Relaxed structures from a DFT study of interstitial Co in SnO2 (P42/mnm)

They can include metastable forms and reference structures, such as a clean host or a free molecule. Learned potentials proposed many of the starting structures, and made any amorphous part.

A periodic cell (CoO96Sn48, charge +4, atomic moments summing to 0.9 μB), relaxed in r2SCAN with forces of up to 0.11 eV/Å left:
145
Lattice="-9.5187 -9.5187 0 9.5187 -9.5187 0 0 -9.5187 9.6027" pbc="T T T"
O 1.351 -17.502 0
O -1.417 -15.783 0
Sn -4.741 -14.29 0
Sn -0.018 -14.267 0
Sn 4.765 -14.257 0
O -3.342 -12.772 0
O 1.436 -12.82 0
O 6.206 -12.816 0
O -6.111 -11.054 0
O 3.319 -10.992 0
O -1.514 -10.939 0
Sn -4.474 -9.589 0
Co -7.14 -9.519 0
Sn -0.014 -9.503 -0.001
Sn 4.772 -9.534 0.001
Sn 9.232 -9.448 0
O 6.273 -8.098 0
O -3.311 -7.997 0
O 1.441 -8.046 0
O -6.21 -6.21 0
O -1.447 -6.222 0
O 3.324 -6.219 0
Sn -0.006 -4.781 0
O 1.451 -3.31 0
O -1.449 -1.522 0
O -8.345 -10.265 1.351
O -5.935 -8.772 1.35
Sn -2.404 -16.629 1.617
Sn 2.377 -16.539 1.631
O -3.815 -15.177 1.601
O 0.912 -15.169 1.607
O -5.671 -13.387 1.607
O -0.943 -13.379 1.6
O 3.811 -13.375 1.606
Sn -7.137 -12.017 1.631
Sn -2.356 -11.927 1.616
Sn 2.369 -11.898 1.594
Sn 7.126 -11.933 1.613
O 0.917 -10.437 1.589
O 5.714 -10.442 1.603
O -0.954 -8.595 1.604
O 3.841 -8.602 1.59
Sn -2.366 -7.105 1.612
Sn 2.391 -7.139 1.595
O -3.829 -5.664 1.599
O 0.948 -5.663 1.607
O -0.931 -3.856 1.599
O -0.953 -18.118 1.666
O -3.807 -10.438 1.665
O -1.359 -20.512 3.155
Sn 0.028 -18.999 3.232
O -3.333 -17.57 3.203
O 1.471 -17.561 3.182
O 3.366 -15.776 3.213
O -6.188 -15.746 3.197
O -1.452 -15.75 3.217
Sn -4.739 -14.284 3.219
Sn -0.021 -14.273 3.219
Sn 4.772 -14.258 3.204
O -8.126 -12.78 3.213
O -3.307 -12.806 3.216
O 1.429 -12.81 3.197
O 6.216 -12.8 3.218
O -6.231 -10.996 3.182
O -1.427 -10.985 3.203
O 3.31 -10.985 3.192
Sn -4.788 -9.558 3.232
Sn 0.003 -9.511 3.187
Sn 4.757 -9.527 3.187
O 1.45 -8.053 3.192
O -3.399 -8.046 3.155
O -1.458 -6.237 3.218
Sn -0.013 -4.779 3.204
Sn -2.349 -21.395 4.794
Sn 2.373 -21.42 4.822
O -3.812 -19.949 4.788
O 0.956 -19.926 4.795
O -0.947 -18.125 4.815
O 3.804 -18.148 4.795
Sn -2.411 -16.679 4.809
Sn 2.385 -16.655 4.821
Sn 7.108 -16.679 4.794
O -8.574 -15.192 4.803
O -3.822 -15.193 4.814
O 0.945 -15.191 4.799
O 5.695 -15.195 4.789
O -5.703 -13.364 4.8
O -0.936 -13.361 4.814
O 3.815 -13.365 4.804
O 8.582 -13.362 4.789
Sn -2.349 -11.877 4.809
Sn 2.374 -11.901 4.781
O -3.813 -10.431 4.816
O 0.955 -10.409 4.808
O -0.947 -8.606 4.787
O 3.802 -8.63 4.807
Sn 2.386 -7.136 4.782
Sn -0.021 -23.791 6.384
O 1.429 -22.329 6.406
O -1.427 -20.505 6.4
O 3.309 -20.503 6.411
Sn -4.788 -19.076 6.371
Sn 0.003 -19.029 6.415
Sn 4.756 -19.046 6.416
O -3.401 -17.564 6.447
O 1.449 -17.572 6.41
O 6.186 -17.571 6.4
O -6.152 -15.776 6.39
O -1.457 -15.756 6.384
O 8.066 -15.75 6.386
O 3.33 -15.746 6.406
Sn -4.747 -14.259 6.399
Sn -0.012 -14.298 6.399
Sn 4.78 -14.283 6.384
O -3.301 -12.801 6.385
O 1.393 -12.781 6.39
O 6.212 -12.806 6.386
O -1.36 -10.992 6.447
O 3.288 -10.995 6.42
Sn 0.028 -9.48 6.371
O 1.471 -8.042 6.42
O -3.807 -19.957 7.937
O 8.566 -18.118 7.937
O 0.912 -24.688 7.995
O -0.944 -22.898 8.002
O 3.811 -22.893 7.996
Sn -2.355 -21.446 7.986
Sn 2.368 -21.417 8.008
O 0.917 -19.955 8.014
O 5.714 -19.961 7.999
O -0.955 -18.114 7.999
O 3.842 -18.12 8.014
Sn 2.39 -16.658 8.008
Sn -2.366 -16.624 7.99
Sn 7.115 -16.629 7.987
Sn -7.142 -16.539 7.972
O -3.829 -15.182 8.004
O 0.948 -15.181 7.996
O 5.703 -15.177 8.002
O -0.93 -13.374 8.004
O 3.847 -13.387 7.996
Sn 2.382 -12.017 7.972
Sn -2.393 -11.933 7.99
O -5.935 -18.292 8.252
O 1.174 -10.266 8.253

A periodic cell (CoO48Sn24, charge +4, net moment 1 μB), relaxed in HSE06 with forces of up to 0.12 eV/Å left:
73
Lattice="9.5187 0 0 0 9.5187 0 0 0 9.6027" pbc="T T T"
Co 2.39 0.003 0
Sn 9.216 0.079 -0.001
O 1.384 1.514 0
O 6.287 1.485 0
O 8.117 3.245 0
O 3.327 3.3 0
Sn 4.803 4.764 0
Sn 9.497 4.761 0
O 1.454 6.225 0
O 6.183 6.28 0
O 3.396 8.011 0.001
O 8.013 8.04 0
Sn 5.083 9.446 0.001
O 3.567 0.723 1.3
O 1.213 8.802 1.302
Sn 2.39 2.524 1.635
Sn 7.139 2.451 1.632
O 0.938 3.897 1.607
O 5.715 3.885 1.6
O 3.843 5.629 1.606
O 8.584 5.64 1.6
Sn 2.39 7.001 1.635
Sn 7.161 7.074 1.632
O 8.56 0.919 1.659
O 5.739 8.605 1.66
Sn 0.024 0.07 3.233
O 1.481 1.489 3.169
O 6.103 1.482 3.152
O 3.393 3.252 3.208
O 8.065 3.264 3.233
Sn 9.496 4.744 3.226
Sn 4.804 4.782 3.226
O 1.387 6.274 3.208
O 6.234 6.262 3.233
O 3.3 8.037 3.17
O 8.197 8.043 3.152
Sn 4.758 9.454 3.235
O 3.801 0.848 4.802
O 8.55 0.915 4.801
Sn 7.069 2.347 4.801
Sn 2.406 2.378 4.801
O 0.969 3.853 4.801
O 5.706 3.859 4.801
O 3.812 5.673 4.801
O 8.593 5.666 4.802
Sn 2.374 7.147 4.802
Sn 7.23 7.178 4.801
O 5.75 8.61 4.802
O 0.979 8.678 4.801
Sn 0.023 0.071 6.368
O 1.481 1.489 6.433
O 3.393 3.252 6.395
O 8.065 3.263 6.37
Sn 9.496 4.743 6.377
Sn 4.804 4.782 6.377
O 1.388 6.273 6.395
O 6.234 6.262 6.37
O 3.3 8.037 6.434
Sn 4.757 9.455 6.37
O 6.103 1.483 6.451
O 8.196 8.044 6.45
O 8.56 0.92 7.942
O 5.74 8.606 7.943
Sn 2.391 2.524 7.968
Sn 7.139 2.451 7.971
O 0.938 3.896 7.996
O 5.716 3.885 8.003
O 3.843 5.628 7.996
O 8.584 5.64 8.003
Sn 2.39 7.001 7.968
Sn 7.16 7.074 7.971
O 3.568 0.723 8.3
O 1.213 8.802 8.303

A periodic cell (CoO48Sn24, charge +3), relaxed in HSE06 with forces of up to 0.16 eV/Å left:
73
Lattice="9.5187 0 0 0 9.5187 0 0 0 9.6027" pbc="T T T"
Co 2.391 0.003 0
Sn 9.247 0.073 0
O 1.379 1.542 0
O 6.287 1.479 0
O 8.118 3.247 0
O 3.332 3.306 0
Sn 4.793 4.771 0
Sn 9.506 4.754 0
O 1.449 6.219 0
O 6.182 6.277 0
O 3.401 7.983 0
O 8.014 8.044 0
Sn 5.05 9.454 0.001
O 3.614 0.747 1.357
O 1.166 8.779 1.356
Sn 7.142 2.441 1.628
Sn 2.395 2.506 1.627
O 0.941 3.893 1.612
O 5.72 3.883 1.596
O 3.84 5.633 1.612
O 8.579 5.641 1.595
Sn 2.386 7.02 1.626
Sn 7.156 7.084 1.628
O 8.559 0.915 1.657
O 5.74 8.61 1.656
Sn 0.047 0.046 3.215
O 1.481 1.493 3.176
O 6.112 1.486 3.159
O 3.389 3.256 3.206
O 8.071 3.264 3.23
Sn 4.806 4.774 3.22
Sn 9.494 4.751 3.22
O 1.391 6.271 3.206
O 6.229 6.261 3.23
O 3.3 8.032 3.176
O 8.189 8.039 3.159
Sn 4.733 9.479 3.214
O 3.793 0.865 4.801
O 8.569 0.897 4.801
Sn 7.091 2.337 4.802
Sn 2.399 2.393 4.801
O 0.966 3.866 4.801
O 5.713 3.853 4.801
O 3.815 5.66 4.801
O 8.587 5.673 4.802
Sn 2.382 7.133 4.801
Sn 7.208 7.189 4.801
O 5.731 8.629 4.801
O 0.988 8.66 4.801
Sn 0.048 0.046 6.388
O 1.48 1.493 6.427
O 6.111 1.486 6.444
O 3.39 3.255 6.397
O 8.071 3.264 6.373
Sn 4.806 4.774 6.383
Sn 9.495 4.751 6.383
O 1.391 6.27 6.397
O 6.229 6.262 6.373
O 3.3 8.032 6.427
O 8.188 8.039 6.444
Sn 4.733 9.479 6.388
O 8.559 0.915 7.946
O 5.74 8.61 7.947
Sn 7.143 2.441 7.975
Sn 2.395 2.506 7.976
O 0.941 3.892 7.992
O 5.72 3.883 8.008
O 3.841 5.633 7.991
O 8.579 5.642 8.007
Sn 2.386 7.019 7.976
Sn 7.156 7.084 7.975
O 3.614 0.747 8.246
O 1.166 8.778 8.247

A periodic cell (CoO48Sn24, charge +2, net moment 3 μB), relaxed in HSE06 with forces of up to 0.20 eV/Å left:
73
Lattice="9.5187 0 0 0 9.5187 0 0 0 9.6027" pbc="T T T"
Co 2.391 0.003 0
Sn 9.264 0.052 0.001
O 6.295 1.486 0.001
O 1.336 1.596 0
O 3.333 3.299 0
O 8.109 3.272 0
Sn 4.786 4.769 0
Sn 9.513 4.756 0
O 1.448 6.226 0
O 6.19 6.253 0
O 3.445 7.929 0
O 8.005 8.039 0
O 3.755 0.834 1.476
O 1.028 8.691 1.475
O 8.551 0.916 1.649
Sn 7.149 2.435 1.626
Sn 2.405 2.497 1.633
O 0.954 3.903 1.615
O 5.713 3.873 1.597
O 3.827 5.622 1.614
O 8.585 5.653 1.597
Sn 2.375 7.028 1.632
Sn 7.151 7.091 1.626
O 5.747 8.61 1.649
Sn 0.043 0.008 3.202
O 1.472 1.486 3.171
O 6.155 1.491 3.179
O 3.368 3.275 3.222
O 8.082 3.279 3.223
Sn 4.798 4.764 3.22
Sn 9.501 4.762 3.22
O 6.217 6.247 3.222
O 1.413 6.251 3.222
O 3.309 8.038 3.171
O 8.145 8.034 3.179
Sn 4.737 9.517 3.204
O 3.792 0.882 4.802
O 8.596 0.895 4.801
Sn 7.125 2.343 4.802
Sn 2.38 2.382 4.802
O 0.949 3.855 4.801
O 5.722 3.85 4.801
O 3.831 5.671 4.801
O 8.578 5.675 4.802
Sn 2.401 7.144 4.801
Sn 7.174 7.183 4.801
O 0.988 8.644 4.801
O 5.704 8.63 4.802
Sn 0.043 0.008 6.399
O 1.471 1.487 6.432
O 6.155 1.491 6.424
O 3.368 3.275 6.381
O 8.082 3.278 6.381
Sn 4.798 4.763 6.383
Sn 9.502 4.762 6.383
O 6.218 6.247 6.38
O 1.413 6.251 6.381
O 3.309 8.039 6.432
O 8.145 8.034 6.424
Sn 4.738 9.518 6.401
O 8.552 0.915 7.954
Sn 7.148 2.434 7.977
Sn 2.406 2.497 7.97
O 0.954 3.904 7.989
O 5.714 3.873 8.006
O 3.827 5.622 7.988
O 8.586 5.653 8.005
Sn 2.376 7.029 7.971
Sn 7.151 7.09 7.976
O 5.748 8.609 7.954
O 3.752 0.834 8.128
O 1.026 8.691 8.127
Sn 5.035 9.473 9.601

A periodic cell (CoO48Sn24, charge +1, net moment 2 μB), relaxed in HSE06 with forces of up to 0.18 eV/Å left:
73
Lattice="9.5187 0 0 0 9.5187 0 0 0 9.6027" pbc="T T T"
Co 2.38 -0.001 0.011
Sn 9.363 0.026 0.009
O 6.253 1.47 0.01
O 1.331 1.651 0.007
O 3.331 3.309 0.01
O 8.082 3.277 0.01
Sn 4.778 4.764 0.011
Sn 9.5 4.753 0.009
O 1.429 6.208 0.009
O 6.196 6.24 0.01
O 3.429 7.865 0.013
O 8.025 8.047 0.009
Sn 4.915 9.491 0.01
O 3.769 0.882 1.567
O 8.563 0.904 1.638
Sn 7.142 2.402 1.628
Sn 2.385 2.473 1.63
O 0.934 3.898 1.626
O 5.708 3.854 1.609
O 3.825 5.617 1.628
O 8.573 5.664 1.61
Sn 2.373 7.043 1.632
Sn 7.136 7.114 1.627
O 0.983 8.627 1.571
O 5.719 8.614 1.639
Sn 4.727 0.002 3.214
O 1.449 1.488 3.19
O 6.173 1.475 3.199
O 3.333 3.289 3.231
O 8.071 3.281 3.223
Sn 4.783 4.752 3.224
Sn 9.496 4.763 3.225
O 1.428 6.226 3.233
O 6.208 6.236 3.224
O 3.31 8.027 3.193
O 8.103 8.042 3.2
Sn 0.032 9.513 3.215
O 3.792 0.897 4.811
O 8.593 0.896 4.811
Sn 7.13 2.345 4.809
Sn 2.362 2.379 4.809
O 0.922 3.849 4.811
O 5.711 3.841 4.811
O 3.838 5.669 4.81
O 8.568 5.676 4.811
Sn 2.398 7.138 4.814
Sn 7.149 7.172 4.812
O 0.968 8.619 4.811
O 5.686 8.621 4.811
Sn 4.728 0.004 6.407
O 1.449 1.489 6.429
O 6.176 1.475 6.422
O 3.332 3.291 6.389
O 8.07 3.281 6.398
Sn 4.782 4.754 6.397
Sn 9.496 4.764 6.398
O 1.426 6.228 6.391
O 6.208 6.235 6.399
O 3.311 8.03 6.432
O 8.105 8.042 6.423
Sn 0.033 9.514 6.408
O 8.56 0.903 7.983
Sn 7.142 2.403 7.995
Sn 2.387 2.473 7.99
O 0.934 3.898 7.995
O 5.706 3.853 8.012
O 3.827 5.619 7.996
O 8.57 5.663 8.013
Sn 2.375 7.045 7.991
Sn 7.137 7.114 7.994
O 5.716 8.612 7.984
O 3.777 0.89 8.052
O 0.99 8.635 8.056

A periodic cell (CoO48Sn24, charge +2, net moment 1 μB), relaxed in HSE06:
73
Lattice="9.5187 0 0 0 9.5187 0 0 0 9.6027" pbc="T T T"
Co 2.39 0.003 0
O 6.286 1.491 0.001
O 3.331 3.304 0
O 8.106 3.275 0.001
Sn 4.785 4.768 0
Sn 9.514 4.757 0
O 1.45 6.222 0
O 6.194 6.251 -0.001
O 3.41 7.963 0.004
O 8.014 8.035 -0.001
Sn 5.018 9.483 0.009
O 1.066 8.715 1.449
O 3.758 0.835 1.49
O 8.559 0.913 1.637
Sn 7.151 2.433 1.627
Sn 2.406 2.482 1.628
O 0.95 3.891 1.612
O 5.713 3.871 1.6
O 3.835 5.631 1.613
O 8.588 5.652 1.598
Sn 2.384 7.04 1.626
Sn 7.151 7.091 1.624
O 5.744 8.607 1.645
Sn 0.046 0.016 3.196
O 1.471 1.49 3.177
O 6.162 1.485 3.181
O 3.361 3.278 3.219
O 8.081 3.278 3.223
Sn 4.797 4.765 3.221
Sn 9.506 4.759 3.218
O 6.223 6.246 3.223
O 1.416 6.253 3.212
O 3.312 8.034 3.178
O 8.151 8.038 3.173
Sn 4.737 9.515 3.204
O 3.801 0.884 4.808
O 8.595 0.896 4.8
Sn 7.122 2.342 4.803
Sn 2.384 2.381 4.803
O 5.716 3.848 4.803
O 0.953 3.857 4.802
O 3.828 5.668 4.801
O 8.584 5.677 4.8
Sn 2.396 7.144 4.799
Sn 7.178 7.183 4.8
O 0.98 8.642 4.795
O 5.705 8.629 4.803
Sn 0.044 0.01 6.399
O 1.468 1.491 6.425
O 6.149 1.487 6.43
O 3.365 3.273 6.391
O 8.077 3.279 6.38
Sn 4.794 4.767 6.385
Sn 9.503 4.761 6.382
O 1.419 6.248 6.384
O 6.219 6.247 6.38
O 3.31 8.035 6.426
O 8.138 8.04 6.422
Sn 4.735 9.509 6.406
O 8.555 0.919 7.957
Sn 7.149 2.434 7.979
Sn 2.397 2.485 7.977
O 0.946 3.894 7.99
O 5.712 3.873 8.005
O 3.831 5.634 7.991
O 8.587 5.654 8.003
Sn 2.375 7.043 7.975
Sn 7.149 7.092 7.976
O 5.74 8.613 7.965
O 1.023 8.69 8.112
O 3.714 0.81 8.154
Sn 9.281 0.042 9.594
O 1.371 1.562 9.599

A periodic cell (CoO48Sn24, charge +4, net moment 1 μB), relaxed in DD-RSH-CAM:
73
Lattice="9.5187 0 0 0 9.5187 0 0 0 9.6027" pbc="T T T"
Co 2.39 0.003 0
Sn 9.216 0.063 -0.001
O 1.393 1.504 0
O 6.302 1.481 0
O 3.306 3.309 0
O 8.105 3.26 0
Sn 4.803 4.759 0
Sn 9.497 4.766 0
O 1.475 6.216 0
O 6.195 6.265 0
O 3.388 8.021 0
O 7.997 8.044 0
Sn 5.083 9.462 0.001
O 3.59 0.74 1.308
O 1.191 8.785 1.31
Sn 2.381 2.527 1.636
Sn 7.141 2.451 1.63
O 0.93 3.894 1.606
O 5.706 3.875 1.601
O 3.851 5.631 1.605
O 8.594 5.65 1.601
Sn 2.399 6.998 1.636
Sn 7.159 7.074 1.63
O 8.567 0.918 1.651
O 5.732 8.606 1.652
Sn 0.012 0.075 3.235
O 1.477 1.491 3.172
O 6.122 1.474 3.158
O 3.373 3.262 3.208
O 8.058 3.273 3.228
Sn 9.499 4.747 3.224
Sn 4.8 4.778 3.224
O 1.408 6.264 3.208
O 6.241 6.253 3.228
O 3.304 8.034 3.172
O 8.178 8.05 3.158
Sn 4.769 9.449 3.237
O 3.817 0.848 4.802
O 8.556 0.928 4.801
Sn 2.406 2.376 4.801
Sn 7.075 2.359 4.801
O 0.958 3.847 4.802
O 5.697 3.857 4.801
O 3.823 5.678 4.801
O 8.602 5.668 4.801
Sn 2.375 7.15 4.802
Sn 7.225 7.166 4.801
O 5.743 8.597 4.802
O 0.964 8.677 4.801
Sn 0.012 0.076 6.366
O 1.476 1.491 6.43
O 6.122 1.475 6.445
O 3.373 3.261 6.395
O 8.058 3.272 6.375
Sn 9.499 4.747 6.378
Sn 4.8 4.778 6.379
O 1.408 6.263 6.395
O 6.242 6.252 6.375
O 3.304 8.034 6.431
O 8.177 8.051 6.445
Sn 4.769 9.45 6.368
O 8.567 0.919 7.951
Sn 2.381 2.526 7.967
Sn 7.14 2.451 7.973
O 0.93 3.894 7.998
O 5.706 3.876 8.002
O 3.851 5.631 7.997
O 8.594 5.65 8.002
Sn 2.4 6.998 7.967
Sn 7.159 7.074 7.973
O 5.732 8.607 7.952
O 3.59 0.74 8.293
O 1.19 8.785 8.295

A periodic cell (CoO48Sn24, charge +2, net moment 3 μB), relaxed in DD-RSH-CAM:
73
Lattice="9.5187 0 0 0 9.5187 0 0 0 9.6027" pbc="T T T"
Co 2.39 0.003 0
Sn 9.26 0.049 0
O 6.307 1.479 0
O 1.342 1.599 0
O 3.319 3.31 0
O 8.095 3.284 0
Sn 4.787 4.768 0
Sn 9.512 4.758 0
O 1.462 6.215 0
O 6.205 6.242 0
O 3.438 7.926 0
O 7.993 8.046 0
Sn 5.04 9.475 0
O 3.76 0.832 1.469
O 1.019 8.692 1.469
O 8.555 0.917 1.644
Sn 7.148 2.435 1.627
Sn 2.393 2.496 1.627
O 0.943 3.903 1.616
O 5.705 3.864 1.599
O 3.838 5.623 1.616
O 8.595 5.661 1.598
Sn 2.389 7.031 1.627
Sn 7.151 7.09 1.627
O 5.745 8.608 1.644
Sn 0.041 0.01 3.201
O 1.475 1.487 3.173
O 6.167 1.485 3.183
O 3.349 3.281 3.216
O 8.072 3.288 3.22
Sn 4.795 4.761 3.22
Sn 9.504 4.765 3.221
O 1.432 6.244 3.216
O 6.228 6.238 3.22
O 3.306 8.038 3.174
O 8.133 8.04 3.182
Sn 4.739 9.515 3.2
O 3.807 0.887 4.801
O 8.605 0.902 4.802
Sn 7.129 2.347 4.801
Sn 2.38 2.378 4.801
O 5.709 3.845 4.801
O 0.941 3.851 4.802
O 3.84 5.674 4.801
O 8.591 5.681 4.801
Sn 2.4 7.148 4.802
Sn 7.171 7.178 4.801
O 0.973 8.639 4.802
O 5.695 8.623 4.801
Sn 0.042 0.01 6.403
O 1.475 1.487 6.429
O 6.167 1.485 6.421
O 3.349 3.281 6.387
O 8.072 3.287 6.383
Sn 4.795 4.761 6.382
Sn 9.504 4.764 6.383
O 1.432 6.244 6.387
O 6.228 6.238 6.383
O 3.306 8.038 6.43
O 8.132 8.041 6.421
Sn 4.739 9.515 6.402
O 8.555 0.917 7.959
Sn 7.148 2.435 7.976
Sn 2.392 2.494 7.976
O 0.943 3.902 7.987
O 5.705 3.864 8.005
O 3.838 5.623 7.987
O 8.595 5.661 8.004
Sn 2.388 7.029 7.976
Sn 7.151 7.09 7.975
O 5.744 8.608 7.959
O 3.761 0.833 8.134
O 1.02 8.693 8.134

A periodic cell (CoO48Sn24, charge +1, net moment 2 μB), relaxed in DD-RSH-CAM:
73
Lattice="9.5187 0 0 0 9.5187 0 0 0 9.6027" pbc="T T T"
Co 2.38 -0.001 0.011
Sn 9.248 0.048 0.01
O 6.3 1.474 0.01
O 1.335 1.594 0.009
O 3.311 3.313 0.01
O 8.08 3.289 0.01
Sn 4.777 4.764 0.01
Sn 9.501 4.753 0.009
O 1.449 6.204 0.009
O 6.199 6.228 0.01
O 3.425 7.923 0.01
O 7.979 8.043 0.009
Sn 5.03 9.469 0.009
O 3.751 0.833 1.484
O 1.008 8.684 1.482
Sn 7.14 2.431 1.637
Sn 2.387 2.491 1.639
O 0.928 3.891 1.624
O 5.691 3.854 1.608
O 3.832 5.625 1.627
O 8.588 5.663 1.609
Sn 2.373 7.025 1.639
Sn 7.139 7.086 1.637
O 8.546 0.922 1.659
O 5.732 8.594 1.657
Sn 0.033 0.003 3.211
O 1.468 1.478 3.184
O 6.159 1.478 3.192
O 3.338 3.287 3.23
O 8.059 3.29 3.231
Sn 4.786 4.757 3.231
Sn 9.492 4.76 3.231
O 1.422 6.229 3.23
O 6.219 6.227 3.231
O 3.292 8.039 3.184
O 8.119 8.039 3.192
Sn 4.727 9.513 3.211
O 3.796 0.892 4.812
O 8.596 0.902 4.812
Sn 7.119 2.342 4.811
Sn 2.368 2.376 4.811
O 0.925 3.842 4.81
O 5.696 3.833 4.81
O 3.835 5.675 4.812
O 8.582 5.684 4.812
Sn 2.392 7.141 4.811
Sn 7.16 7.175 4.811
O 0.964 8.625 4.81
O 5.682 8.615 4.81
Sn 0.033 0.004 6.412
O 1.468 1.478 6.438
O 6.159 1.478 6.43
O 3.338 3.288 6.392
O 8.059 3.29 6.391
Sn 4.786 4.758 6.392
Sn 9.492 4.76 6.391
O 1.422 6.23 6.393
O 6.22 6.227 6.391
O 3.292 8.039 6.438
O 8.12 8.039 6.43
Sn 4.727 9.514 6.412
O 8.546 0.923 7.965
Sn 7.14 2.431 7.984
Sn 2.387 2.492 7.983
O 0.928 3.891 7.995
O 5.691 3.854 8.013
O 3.832 5.626 7.998
O 8.587 5.663 8.014
Sn 2.373 7.027 7.983
Sn 7.139 7.086 7.984
O 5.732 8.595 7.963
O 3.752 0.833 8.14
O 1.009 8.684 8.138

A periodic cell (CoO48Sn24, charge +2, net moment 1 μB), relaxed in DD-RSH-CAM:
73
Lattice="9.5187 0 0 0 9.5187 0 0 0 9.6027" pbc="T T T"
Co 2.39 0.003 0
O 6.307 1.48 0.001
O 3.316 3.315 0.001
O 8.089 3.293 0
Sn 4.788 4.764 0.001
Sn 9.512 4.761 0
O 1.465 6.21 -0.001
O 6.21 6.233 0
O 3.404 7.952 0.004
O 7.992 8.045 -0.001
Sn 5.025 9.485 0.002
O 3.756 0.828 1.478
O 1.034 8.7 1.464
O 8.566 0.922 1.641
Sn 7.152 2.435 1.627
Sn 2.396 2.49 1.629
O 0.934 3.889 1.612
O 5.699 3.858 1.601
O 3.846 5.635 1.613
O 8.601 5.668 1.6
Sn 2.386 7.035 1.628
Sn 7.148 7.091 1.625
O 5.735 8.602 1.642
Sn 0.04 0.013 3.203
O 1.478 1.482 3.176
O 6.173 1.479 3.18
O 3.345 3.288 3.218
O 8.067 3.291 3.222
Sn 4.793 4.764 3.221
Sn 9.506 4.761 3.22
O 1.435 6.238 3.216
O 6.234 6.234 3.222
O 3.303 8.042 3.176
O 8.13 8.046 3.177
Sn 4.739 9.515 3.201
O 3.811 0.895 4.803
O 8.608 0.908 4.802
Sn 7.126 2.344 4.802
Sn 2.38 2.381 4.802
O 0.937 3.848 4.802
O 5.703 3.838 4.802
O 3.844 5.677 4.801
O 8.597 5.687 4.801
Sn 2.401 7.145 4.801
Sn 7.174 7.181 4.801
O 0.97 8.63 4.8
O 5.691 8.617 4.801
Sn 0.042 0.01 6.402
O 1.478 1.483 6.426
O 6.169 1.48 6.426
O 3.346 3.287 6.387
O 8.065 3.291 6.381
Sn 4.793 4.764 6.383
Sn 9.506 4.762 6.382
O 1.436 6.238 6.385
O 6.232 6.234 6.381
O 3.303 8.043 6.427
O 8.127 8.046 6.423
Sn 4.741 9.512 6.401
O 8.564 0.923 7.961
Sn 7.152 2.434 7.977
Sn 2.395 2.49 7.975
O 0.934 3.89 7.99
O 5.698 3.858 8.003
O 3.846 5.636 7.99
O 8.601 5.667 8.002
Sn 2.385 7.035 7.974
Sn 7.147 7.09 7.976
O 5.733 8.603 7.962
O 3.747 0.825 8.139
O 1.025 8.697 8.125
Sn 9.274 0.04 9.601
O 1.377 1.573 9.599

A periodic cell (CoO48Sn24, charge +3, net moment 4 μB), relaxed in HSE06 with forces of up to 0.23 eV/Å left:
73
Lattice="9.5187 0 0 0 9.5187 0 0 0 9.6027" pbc="T T T"
Co 2.391 0.003 0
Sn 9.217 0.028 0
O 1.399 1.538 0
O 6.332 1.494 0
O 3.317 3.315 0
O 8.103 3.289 0
Sn 4.791 4.765 0
Sn 9.508 4.76 0
O 1.463 6.211 0
O 6.197 6.237 0
O 3.382 7.987 0
O 7.967 8.032 0
Sn 5.082 9.497 0
O 3.717 0.805 1.424
O 1.063 8.72 1.425
O 8.569 0.935 1.646
Sn 2.42 2.517 1.646
Sn 7.156 2.453 1.633
O 0.941 3.885 1.611
O 5.698 3.864 1.601
O 3.84 5.64 1.611
O 8.602 5.662 1.601
Sn 2.361 7.009 1.646
Sn 7.144 7.072 1.633
O 5.73 8.591 1.646
Sn 0.044 0.025 3.203
O 1.491 1.48 3.165
O 6.15 1.475 3.165
O 3.373 3.287 3.23
O 8.068 3.283 3.232
Sn 4.804 4.775 3.225
Sn 9.496 4.751 3.225
O 1.408 6.239 3.23
O 6.232 6.243 3.232
O 3.29 8.045 3.166
O 8.149 8.05 3.165
Sn 4.736 9.5 3.203
O 3.803 0.88 4.802
O 8.6 0.909 4.801
Sn 7.105 2.332 4.801
Sn 2.385 2.377 4.801
O 0.944 3.84 4.802
O 5.71 3.84 4.801
O 3.837 5.686 4.801
O 8.59 5.686 4.801
Sn 2.396 7.149 4.802
Sn 7.194 7.193 4.802
O 0.978 8.646 4.801
O 5.699 8.617 4.801
Sn 0.045 0.026 6.4
O 1.491 1.481 6.437
O 6.15 1.475 6.438
O 3.372 3.286 6.373
O 8.068 3.282 6.371
Sn 4.804 4.774 6.377
Sn 9.495 4.751 6.377
O 1.408 6.239 6.373
O 6.232 6.243 6.371
O 3.29 8.045 6.438
O 8.149 8.05 6.438
Sn 4.736 9.5 6.4
O 8.57 0.935 7.957
Sn 2.42 2.517 7.957
Sn 7.156 2.453 7.97
O 0.941 3.885 7.992
O 5.698 3.863 8.002
O 3.84 5.64 7.992
O 8.602 5.662 8.002
Sn 2.361 7.009 7.957
Sn 7.144 7.072 7.97
O 5.73 8.591 7.957
O 3.718 0.805 8.178
O 1.063 8.721 8.179
